Calculated properties

rhombohedral CNTi2 (space group R-3m), sulfur at the nitrogen position, 1 in 7 | r2SCAN | density of states within about 0.4 eV of the Fermi level 0.329 states/eV per atom
AsBi, (100) thin film, about 11 Å thick, with P for the outermost As | PBE+D3(BJ) | density of states within about 0.2 eV of the Fermi level 0.174 states/eV per atom
trigonal N2TaW (space group P3m1), (11-20) surface plane, 9.1 Å film | r2SCAN | work function 4.14 eV
monoclinic GeO6Si2 (space group C2), aluminum at the silicon position, 1 in 8 | PBE | lattice constant a 8.861 Å | lattice constant b 5.062 Å | lattice constant c 5.595 Å | mean distance from the doped site to its 4 nearest neighbours 1.749 Å | change in volume per atom 2.121 %
orthorhombic ZnSb (space group Pbca), (010) surface, 7.8 Å film | LDA (remark: doubtful) | computed band gap 0.36 eV; vs observed: bulk ZnSb (Pbca): band gap 0.56 eV
monoclinic MnSi4Ta (space group C2/m), (1 0 0) surface plane, 11.7 Å film | PBE | work function 4.60 eV
monoclinic CGe3Si8 (space group Pm) | PBEsol | formation energy 0.38 eV per atom
natisite-type Li2O5SiTi | MACE-MPA-0 (machine-learned potential) | volume 10.5 Å³ per atom
monoclinic Mo2W3 (space group C2/m) | PET-OMAD-S (machine-learned potential) | volume 15.6 Å³ per atom
monoclinic Ge2MoSi4W2 (space group Cm), zinc at the silicon position (next to 2 Ge, 3 Mo, 3 Si and 2 W), 1 in 12 | r2SCAN | density of states within about 0.4 eV of the Fermi level 0.226 states/eV per atom
bcc Nb, (1 1 0) surface plane, 9.4 Å film | PBEsol | density of states within about 0.2 eV of the Fermi level 1.354 states/eV per atom
rhombohedral GePbSnTe4 (space group R3m), atomically thin sheet, 1 layer | rev-vdW-DF2 | density of states within about 0.2 eV of the Fermi level 0.582 states/eV per atom
trigonal CoH2O2 (space group P-3m1), atomically thin sheet, 1 layer | HSE06 | largest spin moment on one atom 2.722 μB
tetragonal HfO8Zr3 (space group I-42m), neutral hafnium antisite on the zirconium site (site 1 of 2), 24-atom cell, from the pure elements | SevenNet-l3i5 (machine-learned potential) | formation energy -0.55 eV
monoclinic AlAs2BGa2N2 (space group Pm) | PBE | density of states within about 0.4 eV of the Fermi level 0.097 states/eV per atom
MgCo6Si4Ge2 (space group P3m1) | PET-OMat-S (machine-learned potential) | formation energy -0.37 eV per atom
cubic AsB, (1 1 0) surface plane, 5.1 Å film | PBE | work function 5.51 eV
anatase (O2Ti) | LDA | computed widest gap near the Fermi level 2.051 eV | computed gap between filled and empty levels 2.051 eV; vs observed: band gap 3.2 eV (anatase)
ZrSnSSe3 (space group Cm), sheet, 1 layer | PBE+D3(BJ) | electron affinity 5.19 eV
orthorhombic HLiS (space group Pmc2_1), neutral sulfur monovacancy (site 2 of 2), 24-atom cell | PBEsol | mean outward shift of the defect site's first shell of neighbours -1.580 Å | largest shift of a host atom 1.580 Å
orthorhombic MoP2Ti (space group Imm2) | SevenNet-l3i5 (machine-learned potential) (remark: without LO-TO splitting) | highest zone-center phonon 375 cm⁻¹
V3CN2 (space group P-3m1), (10-10) surface, 5.1 Å film | LDA | density of states within about 0.2 eV of the Fermi level 0.625 states/eV per atom
GeS (space group R3m) | LDA | volume 18.7 Å³ per atom; vs observed: GeS (Pnma): volume 20.54 Å³/atom (diffraction)
tetragonal AlNaSi (space group P4/nmm) | r2SCAN | lattice constant a 4.107 Å | lattice constant c 7.311 Å; vs observed: a = 4.135, c = 7.379 Å (diffraction)
Sr, (311) film, about 8 Å thick | rSCAN | density of states within about 0.2 eV of the Fermi level 1.496 states/eV per atom
moncheite (PtTe2), (10-10) surface plane, 14.0 Å film | PBEsol | surface energy 0.71 J/m²
Sn2Si3C4Ge (space group R3m) | MACE-MPA-0 (machine-learned potential) (remark: without LO-TO splitting) | highest zone-center phonon 742 cm⁻¹
Mg3SSeTe (space group Imm2), As substituting for S, 1 in 5 | revTPSS | net spin moment of the cell 1 μB | largest spin moment on one atom 0.320 μB
zinc-blende CdSe (space group F-43m), aluminum at the cadmium position, 1 in 16 | PBE | substitution energy 0.23 eV
spinel ZnGa2O4 (space group Fd-3m), In substituting for Ga, 1 in 8 | optB88-vdW | computed widest gap near the Fermi level 2.053 eV | computed gap between filled and empty levels 2.053 eV
monoclinic Bi2S3Sb2Te3 (space group Cm), (0 1 0) surface plane, 4.1 Å film | PBEsol | surface energy 0.24 J/m²
HfS2, atomically thin sheet | vdW-DF-cx | ionization energy 6.51 eV